Simulation summary

As measured, CaSi2O5 (P-1) has a formation enthalpy of -2483 kJ/mol (by high-temperature oxide melt calorimetry). According to MS1, triclinic CaSi2O5 (remark: doubtful: it includes the strain energy of another functional's geometry) has a formation energy from the elements of -2.96 eV/atom.
According to DFT-PBEsol, a Sn_{i}^{0} center in Sn2Ge5C (Pm, no. 6) (32-atom cell, from the pure elements) has a formation energy E_f of 1.65 eV.